DFT results

r2SCAN run on YPt2Pd3 (No. 12) finished: mean density of states in a window of roughly ±0.4 eV centred on EF = 0.734 states/eV per atom
r2SCAN run on chalcostibite CuSbS2 finished: a-axis lattice constant = 6.082 Å, b = 3.793 Å, cell parameter along the c axis = 14.56 Å [expt.: a = 6.021, b = 3.802, c = 14.501 Å (orthorhombic chalcostibite, powder XRD, on the paper's own axes)]
SevenNet-0 (machine-learned potential) run on ZrWGe (Pnma) (remark: doubtful: it relaxed to a cell whose proportions differ from the given one's by over 8%) finished: formation enthalpy = -0.52 eV atom⁻¹
PBEsol run on Mg2Ir2Al (Immm) finished: mean atomic volume = 16.7 Å³/atom
r2SCAN run on FeIrPt6 (I4/mmm) finished: mean density of states in a window of roughly ±0.2 eV centred on EF = 0.674 states/eV per atom, spin polarization ratio near the Fermi energy = 10.50 %, polycrystalline shear modulus in the Voigt-Reuss-Hill approximation = 99.80 GPa, Young's modulus (Voigt–Reuss–Hill average) = 266.3 GPa, stiffness matrix element C11 = 375.4 GPa, stiffness matrix element C12 = 233.3 GPa
r2SCAN+rVV10 run on Ca2NiTe4O10Cl2 (No. 2) finished: largest atomic spin magnetic moment = 1.650 μ_B
WC run on MgSc2MoO6 (No. 146) finished: largest atomic spin magnetic moment = 1.441 μ_B
r2SCAN run on MgSnO2 (Ama2), N substituting for O (next to 1 Mg and 3 Sn), 1 in 16 finished: substitution energy = 4.44 eV
r2SCAN run on PtNiCu6 (C2/m), (010) surface, 9.1 Å film finished: mean NN distance = 2.479 Å, geometric slab thickness excluding atomic radii = 7.332 Å, minimum nearest-neighbour distance = 2.444 Å
PBEsol run on RuFeP2 (No. 26) finished: bulk modulus = 235 GPa
HSEsol run on ordered Mg0.25Cd0.25Zn0.5O (No. 119), (100) facet, 11.1 Å slab finished: ionization potential = 5.29 eV
rVV10 run on PtS2Cl2 (No. 12), two-dimensional structure, 4-layer finished: calculated bandgap energy = 0.75 eV
WC run on ZrRuIn (No. 63), (001) facet, 11.0 Å slab finished: calculated bandgap energy = 0.00 eV
r2SCAN run on RhAsP (No. 14) finished: a-axis lattice constant = 5.941 Å, b = 5.948 Å, cell parameter along the c axis = 5.997 Å, mass per unit volume = 7.098 g cm⁻³, mean NN distance = 2.332 Å, conventional unit cell angle β = 112.8 deg
r2SCAN run on HgGeS (No. 156), (11-20) facet, 10.7 Å slab finished: ionization potential = 5.42 eV
EAM (force field) run on A15 Mo3Pt finished: bulk modulus = 260 GPa